Simulation summary

With LDA, we obtain for GaAlB2N4 in Pm a mean atomic volume of 8.0 Å³/atom. With optPBE-vdW, we obtain for RuTiLiP in F-43m, #216 a mean atomic volume of 12.9 Å³/atom. Calculations on GdMnCo4 in F-43m with HSE06 (remark: not the ground state) yield a mean atomic volume of 14.8 Å³/atom. Calculations on Bi4Cu2Mg2Ba3 in P-3m1, #164 with Hartree-Fock yield a mean atomic volume of 36.3 Å³/atom. With r2SCAN, we obtain for BiZn2Ca2Ba2As3 in Cm, #8 a mean atomic volume of 28.5 Å³/atom. Calculations on lutetium sulfide in Pnma, #62 with r2SCAN+D3(BJ) yield a mean atomic volume of 20.0 Å³/atom. Calculations on TlSnF3 in R-3 with LDA yield a mean atomic volume of 18.6 Å³/atom. With MACE-MPA-0 (machine-learned potential), we obtain for Al2GaZr in I4/mmm, #139 (at 20 GPa) a mean atomic volume of 14.9 Å³/atom. As measured, unstrained BP (F-43m) has a volume of 11.77 Å³/atom (diffraction). With GFN1-xTB (tight binding), we obtain for boron phosphide in P-6m2, #187 (-3% uniaxial strain along [1-100]) a mean atomic volume of 15.6 Å³/atom. In experiments on ZrO2 (P21/c), the volume is 11.74 Å³/atom (diffraction). With r2SCAN, we obtain for rutile-type ZrO2 in P42/mnm a mean atomic volume of 12.9 Å³/atom. With HSE06, we obtain for MoGeAs in P3212, #153 a mean atomic volume of 15.4 Å³/atom. With MACE-MPA-0 (machine-learned potential), we obtain for Zr2MoAu in Fm-3m a mean atomic volume of 18.9 Å³/atom. With PBEsol, we obtain for Co4La2SiGe3 in Amm2, #38 (remark: doubtful: it relaxed to a cell whose proportions differ from the given one's by over 8%) a mean atomic volume of 16.3 Å³/atom. Calculations on GaAl2CuLa in I4mm, #107 (+3% biaxial strain in the (001) plane) with LDA yield a mean atomic volume of 19.0 Å³/atom. With rMS-RPBEl, we obtain for CuRh2Ge in Fm-3m, #225 a mean atomic volume of 13.1 Å³/atom. With HSE06, we obtain for Au2WTi5 in P-4m2, #115 a mean atomic volume of 16.2 Å³/atom.